In the lab, Pd (fcc, Fm-3m) shows a mean surface energy of 2.1 J/m². r²SCAN gives a (111) slab of palladium (11.2 Å thick layer) (remark: doubtful: it includes the strain energy of another functional's geometry) a surface energy of 1.55 J/m2.

GGA-PBE gives AgCo (space group P-6m2, hexagonal) (remark: without LO-TO splitting) a highest zone-center phonon frequency of 207 cm-1.

r²SCAN predicts that Nb<sub>2</sub>VTaO<sub>10</sub> (space group Cm, monoclinic) (remark: doubtful) has a hole mass (harmonic mean over directions) of 2.870 m_e.

GGA-PBEsol predicts that TiGeN<sub>2</sub>O (space group Cc, monoclinic) has a mean distance from Ge to its 4 nearest neighbours of 1.820 Å.

r²SCAN gives Au<sub>Ir</sub> in hexagonal close-packed iridium (1 out of 36) (remark: doubtful: it includes the strain energy of another functional's geometry) a substitution energy of 1.41 eV.

PW91 gives GaTa<sub>2</sub>Sc<sub>2</sub>As (space group F222, orthorhombic) (remark: doubtful: it includes the strain energy of another functional's geometry) a formation energy of -0.51 eV/atom.

GGA-PBE predicts that a film, in (0001) orientation, of Zr<sub>3</sub>CN (roughly 10 Å in thickness, outermost C sites occupied by Si) has a density of states within about 0.2 eV of the Fermi level of 0.823 states/eV per atom.

r2SCAN+D3(BJ) gives neutral S<sub>Se</sub> (site 1 of 2) in ordered HfS<sub>0.5</sub>SeTe<sub>0.5</sub> (space group P3m1, trigonal) (24-site supercell) (remark: doubtful) a density of states within about 0.4 eV of the Fermi level of 0.117 states/eV per atom.

GGA-PBEsol predicts that neutral V<sub>Ag</sub> in In<sub>3</sub>Ag<sub>2</sub> (space group P-3m1, trigonal) (30-site supercell) (remark: doubtful) has a density of states within about 0.4 eV of the Fermi level of 0.340 states/eV per atom.

optB88-vdW predicts that Mg<sub>In</sub> in indium nitride (1 out of 18) (remark: doubtful: it includes the strain energy of another functional's geometry) has a substitution energy of -0.56 eV.

r²SCAN gives Si<sub>6</sub>C<sub>3</sub>SnGe<sub>2</sub> (space group Cm, monoclinic) a density of states within about 0.4 eV of the Fermi level of 0.059 states/eV per atom, a highest zone-centre vibration of the computed cell of 731.3 cm⁻¹ and an energy of mixing from Si2CSn and Si2CGe in the R3m structure of -3.764 meV/atom.

As measured, IrAs2 (P21/c) has a volume of 17.34 Å³/atom (diffraction). MACE-MPA-0+D3(BJ) (machine-learned potential) gives iridarsenite (iridium diarsenide) a volume of 17.5 Å³/atom.

GGA-PBEsol predicts that a neutral Bi vacancy in KBiS2 (space group R-3m) (28-atom cell) (remark: doubtful: the moment doesn't fit the electron count, so bands are partly filled on this k-mesh) has a net spin moment of the cell of 2.761 μB and a largest spin moment on one atom of 0.142 μB.

GGA-PBEsol gives a (10-10) slab of breithauptite (nickel antimonide) (space group P6<sub>3</sub>/mmc, hexagonal) (13.6 Å thick layer) a density of states within about 0.2 eV of the Fermi level of 0.598 states/eV per atom.

LDA gives Ni<sub>4</sub>Mo (space group I4/m, tetragonal) a formation energy of -0.12 eV/atom.

Experiment gives GeSe (orthorhombic layered, Pnma) an ionisation energy of 5.48 eV (XPS). LDA gives a sheet of α-GeSe (space group Pnma) (2 layers) an ionization energy of 4.96 eV.